Simulation summary

compound	space group	case	theory	result	measured
copper oxide (CuO)	Cccm, #66	-	HSEsol	calculated direct band gap 2.67 eV; volumetric mass density 6.94 g/cm3; E_hull (compound itself excluded from the hull) 79 meV atom⁻¹	CuO (tenorite, C2/c): density 6.5 g/cm³
BaO6STe	P2_1/c, #14	-	r2SCAN	calculated direct band gap 3.88 eV	-
Al4F22H8N2Rb3Ta	P1, #1	-	HSE06	calculated direct band gap 6.52 eV; volumetric mass density 3.31 g/cm3	-
MnSiN2	I-42d	-	HSE06	calculated direct band gap 3.82 eV	-
magnesium mercury selenide (MgHg2Se3)	Imm2, #44	-	HSE06	calculated direct band gap 0.97 eV	-
BiAl2Se5	P-1	-	r2SCAN+rVV10	calculated direct band gap 1.74 eV	-
GeIn2NiO6	P1, #1	-	r2SCAN+U	calculated direct band gap 2.15 eV	-
GaHfO6Sb	P2_1/c, #14	spin-restricted	r2SCAN+rVV10	calculated direct band gap 3.36 eV	-
BCoO6W	P-3, #147	-	r2SCAN+U	calculated direct band gap 2.06 eV	-
manganese molybdenum oxide (MnMoO4)	Pnma, #62	-	HSE06	calculated direct band gap 3.96 eV; calculated energy gap including spin-orbit interaction 3.93 eV; volumetric mass density 4.09 g/cm3; E_hull (compound itself excluded from the hull) 7 meV atom⁻¹	MnMoO4 (C2/m): density 4.05 g/cm³
MnGaAlTe3Se	P2	-	HSE06	calculated direct band gap 2.12 eV	-
O7OsSb2	C2/c, #15	-	r2SCAN+rVV10	calculated direct band gap 0.89 eV	-
Ba2Fe6O11	C2	-	HSE06	calculated direct band gap 4.17 eV; volumetric mass density 4.44 g/cm3; E_hull (compound itself excluded from the hull) 66 meV atom⁻¹	-
CoLaNiO6Sr	I-4, #82	-	r2SCAN	calculated direct band gap 0.29 eV; calculated energy gap including spin-orbit interaction 0.26 eV	-
La2PdIrO6	C2/c	-	r2SCAN	calculated direct band gap 0.65 eV	-
AsB6	Pmna, #53	-	HSE06	calculated direct band gap 1.83 eV	AsB6 (R-3m): smallest direct gap 3.46 eV (film, room-temperature spectroscopic ellipsometry)